DFT results

- In$_2$AlAs$_2$Bi (space group Cm): GGA-PBEsol volume 29 Å³ per atom
- CaN$_6$ (space group Fddd): HSE06 hybrid DFT volume 13 Å³ per atom
- Hg$_2$Zn$_2$STe$_3$ (space group Pm): PET-OMat-S (machine-learned potential) volume 31 Å³ per atom
- Cu$_2$CdHfSe$_2$Te$_2$ (space group Fmm2): DFT-LDA volume 25 Å³ per atom
- Zr$_6$BSi$_2$ (space group P-62m): GGA-PBEsol volume 18 Å³ per atom
- TiP-type ZrAs, under 2.5 GPa: r2SCAN meta-GGA volume 20 Å³ per atom [measured: ZrAs (P63/mmc) at ambient pressure: volume 20.16 Å³/atom (diffraction)]
- SrMn2Sb2 (space group P-3m1), -2% biaxial strain in the (0001) plane: HISS (remark: not the ground state; doubtful: it relaxed to a cell whose proportions differ from the given one's by over 8%) volume 29 Å³ per atom
- Ta2WMo3 (space group P4/mmm): PET-OMat-S (machine-learned potential) volume 17 Å³ per atom
- SnCdZn$_6$Se$_8$ (space group P-42m): r2SCAN meta-GGA volume 25 Å³ per atom
- ZrNbAl4 (space group F-43m): optB86b-vdW volume 17 Å³ per atom
- CdZn$_2$S$_2$Se (space group I-4m2), under 3 GPa: PET-OMat-S (machine-learned potential) volume 22 Å³ per atom
- perovskite Ti$_3$AlC: SCAN volume 14 Å³ per atom
- Nb$_2$Se (space group P4/nmm): HSE06+D3(BJ) volume 17 Å³ per atom [measured: Nb2Se (C2/m): volume 18.51 Å³/atom (diffraction)]
- In$_4$Ga$_3$P$_3$As$_4$ (space group R3m), ε_[0001] = -1.5%, uniaxial: PBE0 volume 25 Å³ per atom
- LiC$_2$S$_2$ (space group C2/m): DFT-LDA volume 17 Å³ per atom
- fluorite-type CoSi$_2$ (space group Fm-3m), ε_[111] = -3%, uniaxial: rVV10 volume 13 Å³ per atom [measured: unstrained CoSi2 (Fm-3m): volume 12.87 Å³/atom (diffraction)]